formula, space group, method, mean atomic volume [A^3/atom], lab value
Ni2PdO4, "Cmmm, orthorhombic", r2SCAN+U, 10.7, -
Ti15VO24, "P1, triclinic", r2SCAN+U, 10.8, -
Ni3S2, "Cmcm, orthorhombic", DFT (r2SCAN), 12.2, Ni3S2 (R32): volume 13.50 Å³/atom (diffraction)
Ba2CrMoO6, "I4/mmm, tetragonal", r2SCAN+U, 12.9, -
H-NdBO3, -, DFT (r2SCAN), 12.2, "volume 12.10 Å³/atom (293 K, diffraction)"
AgCu3V4O12, Im-3, DFT (r2SCAN), 9.5, "volume 9.64 Å³/atom (300 K, diffraction)"
CsGeTaS5, "P-1, triclinic", r2SCAN+rVV10, 25.9, -
MgHgO2, R-3m, DFT (r2SCAN), 13.3, -
Sm2(CN2)3, C2/m, DFT (r2SCAN), 13.6, -
Y2RuO6, "P21/c, monoclinic", DFT (r2SCAN), 12.8, -
LaMoO4, P4/nbm, r2SCAN+U, 14.0, -
K7Nb(SO4)6, "R-3, rhombohedral", DFT (r2SCAN), 16.3, volume 16.04 Å³/atom (diffraction)
ScNi4Au, "F-43m, cubic", DFT (r2SCAN), 12.9, -
Ga4SiO8, C2/m, DFT (r2SCAN), 10.4, -
cubic perovskite SrFeO3, "Pm-3m, cubic", r2SCAN+U, 11.4, -
BaHI, "P4/nmm, tetragonal", r2SCAN+rVV10, 28.5, volume 30.56 Å³/atom (diffraction)
Ag2In2SiS6, "Cc, monoclinic", DFT (r2SCAN), 23.1, -
Tl2SiF6, "Fm-3m, cubic", DFT (r2SCAN), 16.7, -
NpO2F2, R-3m, r2SCAN+rVV10, 15.1, -
layered α-LiAlO2, -, DFT (r2SCAN), 8.0, "LiAlO2 (P41212): volume 10.43 Å³/atom (345 K, diffraction)"
Sr3Fe2SnO9, "P-3m1, trigonal", r2SCAN+U, 12.1, -
Ho2SiO4S, "Pbcm, orthorhombic", DFT (r2SCAN), 13.7, volume 13.92 Å³/atom (diffraction)
Na4NpO5, "I4/m, tetragonal", DFT (r2SCAN), 12.9, "volume 13.10 Å³/atom (298 K, diffraction)"
RbFeF4, "P4/mbm, tetragonal", r2SCAN+U, 15.4, RbFeF4 (Pbcm): volume 15.30 Å³/atom (diffraction)
Ba3Sc2O5Se, P4/mmm, DFT (r2SCAN), 18.2, -
InN, F-43m, DFT (r2SCAN), 15.6, InN (P63mc): volume 15.39 Å³/atom (diffraction)
ZnTeO3, "Pbca, orthorhombic", DFT (r2SCAN), 14.4, volume 14.46 Å³/atom (diffraction)
BeAlSiO4(OH), "P21/c, monoclinic", DFT (r2SCAN), 8.7, volume 8.67 Å³/atom (diffraction)
Cs2Li2GeO4, P-1, DFT (r2SCAN), 16.7, volume 16.72 Å³/atom (diffraction)
Cu2CoO3, Pmmn, r2SCAN+U, 10.1, volume 9.98 Å³/atom (diffraction)
BaLaAlO4, "P212121, orthorhombic", DFT (r2SCAN), 14.9, -
AgAlS2, P3m1, DFT (r2SCAN), 18.4, volume 18.14 Å³/atom (diffraction)